Simulation summary

We ran PBE on a 2D sheet of HfSe2 and found that its VBM depth below vacuum is 5.57 eV.
When the (11-20) surface of NbVCO (R3m) (9.1 Å film) is calculated with r2SCAN, the E_vac − EF is 3.68 eV.
When GeCSi6 (R3) is calculated with PBEsol, the N(E) within ~0.4 eV of EF is 0.145 states/eV per atom.
We ran PBE+D3(BJ) on a neutral H interstitial in PdTaNbS6 (Cm) (27-atom cell, from the pure elements) and found that its defect formation enthalpy ΔHf is 0.03 eV.
When In substituting for Cu (site 2 of 2) in MgCuO2 (P21/m) (1 in 8) is calculated with r2SCAN, the unit-cell parameter a is 7.456 angstrom, the unit-cell parameter b is 2.896 angstrom, the length of lattice vector c is 7.470 angstrom, the average distance from the dopant site to its 4 nearest neighbors is 2.126 angstrom and the relative change in mean atomic volume is 0.810 %.
We ran optB86b-vdW on WMoGe2Si2 (P4mm) and found that its N(E) within ~0.4 eV of EF is 0.191 states/eV per atom.
We ran PBEsol on CdSnAs2 (R-3m, #166) and found that its unit-cell parameter a is 3.983 angstrom and its length of lattice vector c is 19.39 angstrom.
When the (10-10) surface of CaGe2 (P63mc) (10.4 Å film) is calculated with PBEsol, the E_vac − EF is 3.61 eV.
We ran PBEsol on tetragonal SrSnO3 and found that its formation energy per atom is -2.34 eV per atom.
When the (010) surface of HfVSi4 (Amm2) (5.4 Å film) is calculated with r2SCAN, the calculated bandgap is 0.00 eV.
We ran PBE+D3 on a (11-20) slab of ordered In0.5Ga0.5As0.5Sb0.5 (P3m1, #156) (film thickness 4.4 Å) (remark: doubtful: it includes the strain energy of another functional's geometry) and found that its surface energy is 0.38 J/m2.
When ordered Cs0.5Na0.25Li0.25HO (Cm, #8) is calculated with PBE (remark: doubtful), the hole effective mass mh* harmonically averaged over directions is 2.022 m₀.
We ran PBE on the (110) surface of ScTaRu2 (Fm-3m) (11.1 Å film) and found that its total density of states (TDOS) at EF is 0.750 states/eV per atom.
We ran PBEsol on a (11-20) slab of ordered Mg0.5Zn0.5Se (R3m, #160) (film thickness 6.1 Å) and found that its average nearest-neighbor distance is 2.430 angstrom, its slab thickness between the outermost nuclei is 4.479 angstrom and its separation of the closest pair of atoms is 2.368 angstrom.
When Na3I2Br (P-6m2, #187) is calculated with PET-OMat-S (machine-learned potential), the C44 is 4.53 GPa, the VRH Poisson's ratio is 0.311, the aggregate compressional wave velocity VP is 2.724 km s⁻¹, the transverse elastic wave velocity in the polycrystal is 1.427 km s⁻¹ and the ΘD (elastic) is 148.6 K.
We ran PBE+D4 on a chlorine atom occupying a sulfur lattice site (Cl_{S}) (next to 3 Sb) in a sheet of ordered BiSbS1.5Te1.5 (site fraction 1/6) (remark: doubtful) and found that its E_vac − EF is 4.44 eV.
When HfTa2NbC4 (C2/m, #12) is calculated with r2SCAN+SOC, the N(E) within ~0.4 eV of EF is 0.291 states/eV per atom.
We ran MACE-MPA-0 (machine-learned potential) on a (10-11) slab of ordered Si0.5Sn0.5 (R-3m, #166) (7.1 Å layer with hydrogen surface passivation) and found that its surface energy referenced to the bulk and molecular H2 is 0.297 J/m2.
When a (11-20) slab of BiSb (R3m, #160) (film thickness 6.6 Å) is calculated with PBEsol (remark: doubtful: it includes the strain energy of another functional's geometry), the surface energy is 0.57 J/m2.
We ran PBE0 on neutral yttrium on the magnesium site (Y_{Mg}) in MgY2Te4 (P-6m2, #187) (28-atom supercell) (remark: doubtful) and found that its M_tot per cell is 1 μB.
When BaMgSi (P4/nmm, #129) is calculated with PET-OMAD-S (machine-learned potential), the volume is 27.3 A^3/atom. In the lab, BaMgSi (P4/nmm) shows a volume of 27.88 Å³/atom (diffraction).
We ran PBE0@PBE on a 2D sheet of Si3H (H → Cl in the outermost H layer) and found that its EA is 4.20 eV.
We ran PET-OMat-S+D3(BJ) (machine-learned potential) on a 2D sheet of W2MoS6 (Cm, #8) (thickness 1 layer) and found that its cleavage energy is 0.50 J/m2.
When a (010) slab of MnRuP2 (Pmc21, #26) (film thickness 12.2 Å) is calculated with PBE, the N(E) within ~0.2 eV of EF is 0.611 states/eV per atom, the spin polarization near EF is -21.34 % and the largest single-site spin moment (m_max) is 1.131 μB.